Calculated properties

| Crystal | Space group | Case | expt. | Method | Volume [Å³/atom] |
|---|---|---|---|---|---|
| B1 GaN | - | biaxial ε_∥ = +3%, (110) plane | unstrained GaN (P63mc): volume = 11.52 Å³/atom (diffraction) | TM | 9.9 |
| Bi2CdN8P2Zn3 | P1 | - | - | DFT (PBEsol) | 12.7 |
| GeTi2 | P4/nmm | - | - | hybrid DFT (HSE06) | 16.1 |
| KLiHgS2 | I-4m2 | - | - | hybrid DFT (HSE06) | 23.6 |
| BW2 | I4/mcm | - | volume = 12.26 Å³/atom (diffraction) | DFT-LDA | 12.0 |
| C3Nb3Ti | R3m | - | - | DFT (PBEsol) | 12.0 |
| HfO6Sr2Zr | I4/m | - | - | SevenNet-l3i5 (machine-learned potential) | 14.2 |
| Lu2PRu | Amm2 | - | - | HSEsol | 19.1 |
| CSi3 | Cmcm | - | - | MS2 | 14.8 |
| S3Se2TeZn6 | R3m | - | - | Stillinger-Weber (force field) | 22.5 |
| FrGaTe2 | P63/mmc | - | - | PET-MAD-S 1.6 (machine-learned potential) | 35.1 |
| BaAu2AgZn2 | P-3m1 | - | - | DFT (PBEsol) | 21.3 |
| CuPd2Ta | I4/mmm | - | - | hybrid DFT (HSE06) | 14.5 |
| Hg4SSeTe2 | I-42m | -1.2% uniaxial strain along [110] | - | DFT (r2SCAN) | 31.4 |
| Hg2Te2Se3S | Cm | - | - | r²SCAN+D3(BJ) | 26.9 |
| AlC2Hf | P4/mmm | +2.4% [001] uniaxial strain | - | hybrid DFT (HSE06) | 11.6 |
| HfTe | P4/nmm | - | - | r²SCAN+D3(BJ) | 24.7 |
| CdI6Sn2 | C2/m | - | - | r²SCAN+rVV10 | 39.3 |
| Ga2Ru | Fddd | external pressure of 6 GPa | - | DFT (PBEsol) | 13.5 |
| Mg2O4Si | P-3m1 | biaxial ε_∥ = +2%, (0001) plane | unstrained Mg2O4Si (Pnma): volume = 10.37 Å³/atom (diffraction) | rigid-ion Morse (force field) | 11.1 |
| 1T-TiS2 | P-3m1 | +2% uniaxial strain along [11-20] | unstrained TiS2 (P-3m1): volume = 18.96 Å³/atom (diffraction) | r²SCAN+D3(BJ) | 19.3 |
| Ba6Ca2SrZn3 | Cmm2 | biaxial ε_∥ = +1.5%, (001) plane | - | r²SCAN+rVV10 | 43.8 |
| CInTi2 | R3m | - | - | DFT (PBEsol) | 14.7 |
| AuLaNiZn | R3m | - | - | PET-OMat-S (machine-learned potential) | 20.6 |
| Sb2V | I4/mcm | biaxial ε_∥ = -3%, (110) plane | unstrained Sb2V (I4/mcm): volume = 20.18 Å³/atom (293 K, diffraction) | DFT (PBEsol) | 18.7 |
| Al2PbPtSr | Fmm2 | - | - | HISS | 22.7 |
| Ag2Ba4CCo2N | I4/mmm | - | - | hybrid DFT (HSE06) | 24.2 |
| AlHf2 | P-62m | - | - | DFT (PBEsol) | 19.8 |
| As4Ba4HgZn3 | P1 | - | - | DFT (PBEsol) | 28.0 |
| ordered Ta0.75Nb0.25W | Cmmm | - | - | DFT (r2SCAN) | 16.8 |
| As2Ga5P2Sb | R3m | external pressure of 1.5 GPa | - | hybrid DFT (HSE06) | 22.6 |
| Al3GaO6 | Cm | - | - | PET-OMAD-S (machine-learned potential) | 9.8 |